Task: estimate the r2SCAN meta-GGA result for Sn3Tl4Rh8Mg3 [#139].
Answer: V/N 17.6 Å³ per atom

Q: What does r2SCAN+rVV10 give for AcPt2Sn [Pmma]?
A: The V/N is 23.5 Å³ per atom.

Task: estimate the r2SCAN meta-GGA result for In4Pt6B [#166].
Answer: V/N 18.3 Å³ per atom

Q: What does r2SCAN+rVV10 give for YbCs2I4 [#139]?
A: The V/N is 49.5 Å³ per atom.

Task: estimate the r2SCAN meta-GGA result for Ni2MgEr2 [#127].
Answer: V/N 19.3 Å³ per atom

Q: What does r2SCAN meta-GGA give for Cs3MgP3H4O4 [#2]?
A: The V/N is 22.6 Å³ per atom.

Task: estimate the r2SCAN+rVV10 result for TlYO8N2 [#13].
Answer: V/N 11.6 Å³ per atom

Q: What does r2SCAN+rVV10 give for YH3 [P63/mmc]?
A: The V/N is 9.5 Å³ per atom.
Measurements on YH3 (P-3c1) find a volume of 9.57 Å³/atom (diffraction).

Task: estimate the r2SCAN meta-GGA result for Ni2NdCa [#156].
Answer: V/N 24.8 Å³ per atom

Task: estimate the r2SCAN meta-GGA result for CaZn26OS26 [P1].
Answer: V/N 19.5 Å³ per atom

Task: estimate the r2SCAN+rVV10 result for RbH (rubidium hydride) [#221].
Answer: V/N 22.0 Å³ per atom
Experiment gives RbH (Fm-3m) a volume of 27.50 Å³/atom (diffraction).

Q: What does vdW-DF-cx give for ilmenite-type SnTiO3?
A: The V/N is 15.2 Å³ per atom.

Task: estimate the r2SCAN meta-GGA result for W2VB4 [#131].
Answer: V/N 9.3 Å³ per atom

Task: estimate the r2SCAN meta-GGA result for Al4As3P [#156].
Answer: V/N 22.3 Å³ per atom

Q: What does DFT (PBEsol) give for Ir2ZrSi2 [#139]?
A: The V/N is 15.3 Å³ per atom.

Task: estimate the r2SCAN meta-GGA result for RhOs2YB2 [#65] (without spin polarization).
Answer: V/N 13.2 Å³ per atom